DFT results

Q: What does HSE06@PBE give for ordered Ga0.75Al0.25N (space group No. 6) (-2.25% biaxial strain parallel to (001), zero out-of-plane strain)?
A: The calculated direct gap E_g,dir is 4.069 eV.
When Ga0.75Al0.25N (alloy, P63mc) is measured, the band gap is 3.95 eV (film, 106 nm, 300 K, spectroscopic ellipsometry).

Task: estimate the DFT-PBEsol result for GeYSbS4 (space group I-4m2) (at 2 GPa).
Answer: V/N 21.8 Å³ per atom

Q: What does mBJ give for ordered Mg0.25Cd0.25Zn0.5O (space group No. 1)?
A: The effective mass of electrons is 0.38 m_e.

Q: What does PBE+D3(BJ) give for TiW3S7Se (space group No. 156)?
A: The V/N is 17.8 Å³ per atom.

Q: What does DFT-PBEsol give for AlGaZn (space group No. 99) (remark: without LO-TO splitting)?
A: The highest-frequency Γ mode without LO–TO splitting is 256 cm-1.

Q: What does DFT-PBEsol give for RuScLa2O6 (space group No. 123)?
A: The ΔH_f is -2.79 eV per atom.

Q: What does DFT-PBE give for Ga3In4P7 (space group No. 160)?
A: The V/N is 24.0 Å³ per atom.

Q: What does DFT-PBE give for WTaC2 (space group No. 166) (+3.6% [0001] uniaxial strain, lateral dimensions fixed)?
A: The mean nearest-neighbour distance is 2.235 Å, the shortest Ta nearest-neighbour distance is 2.252 Å and the longest Ta–X distance (X = first-shell neighbor) is 2.252 Å.

Task: estimate the PET-OMAD-S (machine-learned potential) result for Cu5Cd (space group No. 191) (remark: without LO-TO splitting).
Answer: highest-frequency Γ mode without LO–TO splitting 327 cm-1

Task: estimate the DFT-PBEsol result for LiZn (space group No. 221).
Answer: V/N 13.9 Å³ per atom
Experimentally, LiZn (Fd-3m) has a volume of 15.14 Å³/atom (diffraction).

Task: estimate the rev-vdW-DF2 result for MgSn2S3 (space group No. 129).
Answer: calculated density 3.847 g/cc, mean nearest-neighbour distance 2.642 Å, a 4.923 Å, c 12.75 Å and S-site bond length averaged over the 4 nearest neighbours 2.646 Å

Q: What does PET-OMat-S (machine-learned potential) give for hcp cadmium metal (space group No. 194) (under an applied pressure of 6 GPa)?
A: The V/N is 20.3 Å³ per atom.
When Cd (P63/mmc) at ambient pressure is measured, the volume is 21.59 Å³/atom (diffraction).

Q: What does PET-OMat-S (machine-learned potential) give for MnVHf (space group No. 74) (+1% uniaxial deformation along [001])?
A: The E_strained − E_unstrained is 0.498 meV/atom and the applied uniaxial stress (σ > 0 for tension) is 1.075 GPa.

Task: estimate the PET-OMat-S (machine-learned potential) result for monoclinic InGaO3 (space group C2/m) (-0.8% biaxial strain in the (001) plane).
Answer: V/N 12.7 Å³ per atom
In the lab, unstrained InGaO3 (P63/mmc) shows a volume of 11.42 Å³/atom (diffraction).

Q: What does DFT-PBEsol give for WCo4Ni3 (space group P-4m2)?
A: The mean density of states in a window of roughly ±0.2 eV centred on E_F is 0.910 states/eV per atom, the spin polarisation near the Fermi level is -69.82 % and the highest spin magnetic moment among all atomic sites is 1.830 Bohr magnetons.

Task: estimate the DFT-PBE result for BeS (space group Fm-3m).
Answer: mean clamped-ion dielectric constant 9.001, directionally averaged long-wavelength refractive index 3.000 and double refraction (n_e − n_o) 0.000